DFT results

formula; space group; system; functional; calculated E_g [eV]; expt.
BN; No. 194; -; DFT (LDA); 3.19; band gap 5.9 eV (hexagonal)
CuGaI3Br; No. 8; -; DFT (LDA); 0.00; -
HfTi7N8; No. 10; -1% biaxial strain in the (100) plane; DFT (r2SCAN); 0.00; -
LiZnN; F-43m; -; PBE+D3; 0.72; band gap 1.91 eV (at an unstated temperature)
TaV4WC6; No. 174; -; DFT (r2SCAN); 0.00; -
WMoTe4; -; sheet; revPBE; 1.02; -
CdZnO2; No. 156; -; hybrid DFT (HSE06); 1.45; -
Sn2GeSi3N8; No. 6; -; HSE06@PBE; 3.30; -
HfZrGe2O8; No. 21; -; hybrid DFT (HSE06); 4.75; -
ZrWC2; No. 187; +2.4% uniaxial strain along [1-100]; LAK; 0.00; -
SnMoSe4; No. 10; on the lattice of SnMoS4; DFT (LDA); 0.00; -
B1 MgTe; -; -; GW (G₀W₀@PBE); 1.18; MgTe (zincblende, F-43m): band gap 3.4 eV (direct, low temperature)
K4CdP2; No. 166; -; HSE06@PBE; 1.40; -
CdV2O6; Fm-3m; -; HSEsol; 0.88; -
orthorhombic tridymite (SiO2); C2221; +0.75% uniaxial strain along [100]; HSE06@PBE; 7.32; unstrained SiO2 (phase not stated): band gap 9.0 eV (indirect)
Cs2CuSbF6; No. 123; at 5 GPa; PBE+D3(BJ); 0.00; -